First-principles data

## InAl$_{5}$N$_{6}$ (Cm), -1.2% biaxial strain in the (100) plane
HSE06@PBE results
calculated band gap E$_{g}$: 3.9 eV

## elpasolite Na$_{2}$LiAlH$_{6}$, +1% uniaxial strain along [110]
HSE06@PBE results
calculated minimum vertical band gap: 3.855 eV

## InGa$_{2}$Bi$_{3}$ (P3m1)
PET-OMAD-S (machine-learned potential) results
bulk elastic modulus: 38 GPa

## TiSSe (P-6m2), P-6m2 order with 50% unlike pairs
rev-vdW-DF2 results
formation enthalpy: -1.2 eV/atom

## Sb2STe2 (Cm)
revTPSS results
remark: doubtful: the gap is so narrow that the bands may be inverted
conduction-band effective mass: 0.19 m_e

## InPS4 (I-4), -1% biaxial strain in the (001) plane
DFT-PBE results
lowest Γ-point phonon frequency excluding acoustic modes (imaginary reported as negative): 76.97 cm⁻¹
average ε$_{∞}$: 5.407
n$_{avg}$ (long-wavelength limit, mean over directions): 2.325
birefringence (n$_{e}$ − n$_{o}$): 0.097
lab value: unstrained InPS4 (I-4): refractive index = 2.5125 (at 508.6 nm, along c)

## CaMnSSe (Cm), +0.8% uniaxial strain along [100]
PET-OMat-S (machine-learned potential) results
volume: 22 Å3/atom

## Mg$_{3}$ZnO$_{4}$ (Pm-3m), -1.2% uniaxial strain along [111]
PET-MAD-S 1.6 (machine-learned potential) results
energy relative to the unstrained structure: 1.304 meV/atom
axial stress under uniaxial loading (tensile positive): -3.776 GPa

## In2B2N3P (Pmm2), on the lattice of Ga2B2N3P
DFT-PBE results
density of states within about 0.2 eV of the Fermi energy: 0.250 states/eV per atom

## PtNiGeSi (Pmn21)
vdW-DF2 results
calculated band gap E$_{g}$: 0.0 eV

## niobium monophosphide (I4$_{1}$md)
DFT-PBE results
lowest Γ-point phonon frequency excluding acoustic modes (imaginary reported as negative): 181.9 cm⁻¹

## LuRuB (P-62m)
DFT-PBEsol results
remark: doubtful
formation enthalpy: -0.4 eV/atom

## TiSnSe4, sheet
DFT-PBE results
remark: doubtful
density of states within about 0.2 eV of the Fermi energy: 0.242 states/eV per atom

## Cd$_{4}$SSe$_{2}$Te (P3m1), -0.5% biaxial strain in the (0001) plane
DFT-HSE06 results
calculated band gap E$_{g}$: 0.6 eV

## Ta2RuFe (P4/mmm)
DFT-r2SCAN results
remark: doubtful: it includes the strain energy of another functional's geometry
formation enthalpy: -0.2 eV/atom

## FeMnCuNi (Pmmm)
MACE-MPA-0 (machine-learned potential) results
remark: not the ground state; without LO-TO splitting
top zone-centre optical mode: 271 cm⁻¹

## YAlB$_{2}$N$_{4}$ (P3m1)
PBE+D3(BJ) results
volume: 10 Å3/atom

## Sr2RuO2S2 (Imm2), +2% biaxial strain in the (001) plane
DFT-PBEsol results
remark: doubtful: the average over energy may be far from the value at the Fermi level itself, and can even change the other way
density of states within about 0.2 eV of the Fermi energy: 0.559 states/eV per atom

## Pb3Ge5 (P3m1)
PET-OMat-S (machine-learned potential) results
lowest Γ-point phonon frequency excluding acoustic modes (imaginary reported as negative): 18.05 cm⁻¹

## MgCdZnS$_{3}$ (P3m1)
DFT-PBE results
hole effective mass (harmonic mean over directions): 0.519 m_e

## TiWAl$_{2}$ (Pmmm)
PET-OMat-S (machine-learned potential) results
lowest Γ-point phonon frequency excluding acoustic modes (imaginary reported as negative): -69.99 cm⁻¹

## C15 GdPt$_{2}$
DFT-r2SCAN results
density of states within about 0.2 eV of the Fermi energy: 0.401 states/eV per atom
maximum site-projected spin moment: 6.802 μ_B

## Ga$_{4}$PAs$_{2}$Sb (I-42m)
DFT-PBEsol results
second-order elastic constant C$_{13}$: 48.40 GPa
second-order elastic constant C$_{33}$: 105.8 GPa
second-order elastic constant C$_{44}$: 53.40 GPa
Poisson's ratio (Hill): 0.244
empirically predicted hardness H$_{V}$: 6.313 GPa
longitudinal sound velocity v$_{l}$ (polycrystalline): 4.881 km s⁻¹

## SrVO$_{2}$Se (P4/mmm)
DFT (LDA) results
remark: without LO-TO splitting
top zone-centre optical mode: 413 cm⁻¹

## Pt$_{3}$S$_{2}$Se$_{4}$ (C2/m), -1.6% biaxial strain in the (001) plane
PET-MAD-S 1.6+D3(BJ) (machine-learned potential) results
remark: without LO-TO splitting
top zone-centre optical mode: 322 cm⁻¹

## Na3Hg (Fm-3m)
DFT-PBEsol results
volume: 27 Å3/atom

## wurtzite ZnO (P63mc)
SevenNet-l3i5 (machine-learned potential) results
lowest Γ-point phonon frequency excluding acoustic modes (imaginary reported as negative): 91.19 cm⁻¹

## Rb$_{2}$AgSb (Cmcm)
DFT-PBEsol results
conduction-band effective mass: 0.44 m_e

## CuBiTe$_{2}$ (R3m), at 3 GPa
DFT-PBE results
volume: 31 Å3/atom

## β′-TaRu, +1% biaxial strain in the (001) plane
DFT-r2SCAN results
calculated band gap E$_{g}$: 0.0 eV

## FePb$_{2}$TaO$_{6}$ (Fm-3m), -3% uniaxial strain along [001]
revPBE results
remark: not the ground state
maximum site-projected spin moment: 4.000 μ_B
lab value: unstrained FePb2TaO6 (alloy, R3m): ordered moment = 3.08 μB (for Fe, 10 K, neutron powder diffraction)

## VNbSe4 (Pmma)
DFT-r2SCAN results
density of states within about 0.4 eV of the Fermi energy: 0.361 states/eV per atom
spin polarization around the Fermi energy: 87.67 %
maximum site-projected spin moment: 1.520 μ_B